DFT results

cubic HfO₂ | DFT (PBEsol) | hole mass (harmonic mean over directions) 0.713 m_e
delta′-NbN (P6₃/mmc), +1.6% uniaxial deformation along [0001] | DFT (PBE) | volume 11.0 Å³/atom; vs experiment: unstrained NbN (P63/mmc): volume 10.55 Å³/atom (diffraction)
SrGa₂ (P6/mmm) | MACE-MPA-0 (machine-learned potential) | elastic constant C44 28.15 GPa | Poisson's ratio (Hill average) 0.198 | longitudinal speed of sound in a polycrystal 4.172 km/s | transverse speed of sound in a polycrystal 2.561 km/s | elastic Debye temperature 283.7 K
Pb₂Pd (I4/mmm) | rev-vdW-DF2 | lowest optical phonon at the zone centre (negative if imaginary) 45.78 cm⁻¹